Calculated properties

A sheet of Hf2ZrSe6 in C2/m (2 layers) was studied in PBE+D3(BJ), where its ionization energy equals 5.45 eV.
Zn2Cd2Mg2S5O in Cm, no. 8 was studied in PBE+D3(BJ), where its hole mass (harmonic mean over directions) equals 0.578 m_e and its energy of mixing from MgCdZnO3 and MgCdZnS3 in the Cmc21 structure equals 23.05 meV/atom.
Within r²SCAN, Mg substituting for Ag in SrAgAs in P63/mmc (1 in 8) is found to have a lattice constant a of 4.557 Å, a lattice constant c of 8.382 Å, a mean distance from the doped site to its 3 nearest neighbours of 2.581 Å and a change in volume per atom of 0.849 %.
Ge2InSbTe5 in P3m1 was studied in r2SCAN+rVV10, where its density of states within about 0.4 eV of the Fermi level equals 0.273 states/eV per atom.
S substituting for Br in a sheet of NiBr2 (1 in 24) was studied in r2SCAN+rVV10, where its substitution energy equals 1.79 eV.
Within LDA, 1T-titanium diselenide in P-3m1, no. 164 is found to have a volume of 20.1 Å³/atom. Experiment gives it a volume of 21.60 Å³/atom (diffraction).
Within MACE-MPA-0 (machine-learned potential), neutral V_N (next to 2 Hf, 1 Nb and 3 Ti) in Nb2Ti2HfN5 in C2/m, no. 12 (pure-element reservoirs, 30-atom supercell) is found to have a defect formation energy of 2.45 eV.
Within r²SCAN, MoCrCN in P-6m2, no. 187 is found to have a density of states within about 0.4 eV of the Fermi level of 0.400 states/eV per atom.
C_B in dicobalt boride in I4/mcm, no. 140 (doped with 12.5% carbon) was studied in PBE, where its lattice constant a equals 4.931 Å, its lattice constant c equals 4.277 Å, its mean distance from the doped site to its 10 nearest neighbours equals 2.124 Å and its change in volume per atom equals -0.190 %.
Within PBE, a (100)-oriented surface of Si2CN4 in Aea2, no. 41 (d_slab = 8.3 Å) is found to have an electron affinity of 2.87 eV.
A (010)-oriented surface of In5P2AsSb2 in Cm, no. 8 (d_slab = 8.7 Å) was studied in HSE03, where its ionization energy equals 5.18 eV.
Within LDA, a neutral K vacancy (site 1 of 2) in K2O6BrCl in R3m (70-atom cell) (remark: doubtful: the moment doesn't fit the electron count, so bands are partly filled on this k-mesh) is found to have a net spin moment of the cell of 0.646 μB and a largest spin moment on one atom of 0.022 μB.
A (010)-oriented surface of WThB4 in Cmmm, no. 65 (d_slab = 9.6 Å) was studied in r2SCAN+SOC, where its work function equals 3.14 eV.
A (11-20)-oriented surface of LaCsNF in R3m, no. 160 (d_slab = 5.8 Å) was studied in PBE, where its mean distance to the nearest neighbour equals 2.451 Å, its distance between the film's outermost nuclei equals 6.948 Å and its shortest distance between two atoms equals 2.203 Å.
Within HSE06, a (110)-oriented surface of MgAgAs-type NiLuSb (d_slab = 6.6 Å) is found to have a work function of 3.80 eV.
Within PBEsol, the (100) surface of AgCoAl in I4mm (7.2 Å film) is found to have a density of states within about 0.2 eV of the Fermi level of 1.022 states/eV per atom.
Within LDA, ScInN2 in Pmm2 (remark: doubtful: it includes the strain energy of another functional's geometry) is found to have an energy of formation of -1.11 eV/atom.
ε-InAu3 was studied in r²SCAN, where its lattice constant a equals 4.726 Å, its lattice constant b equals 6.005 Å and its lattice constant c equals 5.195 Å. In experiments on InAu3 (Pmmn), a = 4.746, b = 5.864, c = 5.168 Å (X-ray diffraction, on the paper's own axes).
An atomically thin sheet of BiSbSe2Te in R-3m, no. 166 (number of layers: 1) was studied in PBE+D3(BJ), where its calculated band gap equals 0.91 eV. Experiment gives bulk BiSbSe2Te (alloy, R-3m) a band gap of 0.26 eV (5 K, onset of infrared transmittance).
Neutral V_C in perovskite AlTi3C (pure-element reservoirs, 35-atom supercell) was studied in r²SCAN (remark: doubtful: it includes the strain energy of another functional's geometry), where its defect formation energy equals 2.38 eV.
Within PBEsol, a (001) surface slab of GaCo2As (thickness ≈ 9 Å, indices referred to the ordered cell, Ni substituted for the outermost Co) is found to have a calculated band gap of 0.00 eV.
Neutral Ga_As in GaInNAs in R3m, no. 160 (pure-element reservoirs, 28-atom supercell) was studied in PBEsol, where its defect formation energy equals 1.52 eV.
Within MACE-MPA-0+D3(BJ) (machine-learned potential), the (010) surface of Li2PdO2 in Immm (5.7 Å film) is found to have a surface energy of 1.17 J/m2.
The (100) surface of C54 TiSi2 in Fddd (4.8 Å film) was studied in PBE, where its work function equals 3.89 eV. Measurements on TiSi2 (Fddd) find a work function of 3.95 eV.